DFT-HSE06 gives ordered Ta₁.₂₅Nb₀.₇₅O₃ (P1, triclinic) a volume of 13.6 Å³ per atom.
DFT-PBEsol gives Y₃NiZn₂Al₃ (P6̄2m, hexagonal) a volume of 19.0 Å³ per atom.
DFT-PBEsol predicts that Zr4VCN4 (I4mm) has a volume of 11.4 Å³ per atom.
DFT-r2SCAN predicts that RuPd₈ (I4/mmm, tetragonal) (remark: doubtful: the cells may be in different spin or electronic states, so their differences needn't come from the stated change) has a volume of 15.0 Å³ per atom.
DFT-PBEsol predicts that V₆Mo (P1̄, triclinic) has a volume of 13.3 Å³ per atom.
DFT-HSE06 predicts that FrGaSSe (P1̄, triclinic) has a volume of 35.1 Å³ per atom.
r2SCAN+rVV10 predicts that LaNiAu2 (Cmcm) has a volume of 19.4 Å³ per atom.
DFT-PBEsol predicts that ordered Ta₁.₅Nb₀.₅MnRu₃ (I4mm, tetragonal) has a volume of 14.8 Å³ per atom.
PET-MAD-S 1.6 (machine-learned potential) gives Zr4CN3 (P-3m1) a volume of 12.3 Å³ per atom.
DFT-r2SCAN gives V4CoRu3 (Im-3m) a volume of 13.1 Å³ per atom.
DFT-r2SCAN predicts that CrRuIrGa (F-43m) (remark: not the ground state) has a volume of 13.5 Å³ per atom.
PET-MAD-S 1.6+D3(BJ) (machine-learned potential) predicts that Sn₃SSe₅ (P31m, trigonal) has a volume of 25.5 Å³ per atom.
DFT-r2SCAN gives Ta₂RuN₃ (P6̄2m, hexagonal) a volume of 11.0 Å³ per atom.
DFT-r2SCAN predicts that Hf₆Ga₂N (P3̄m1, trigonal) has a volume of 18.1 Å³ per atom.
DFT-PBEsol gives CaC2-type BaO₂ a volume of 16.0 Å³ per atom. In experiments on it, the volume is 16.52 Å³/atom (diffraction).
SCAN+rVV10 predicts that TiTaNi₂Al₄ (Pmm2, orthorhombic) has a volume of 14.0 Å³ per atom.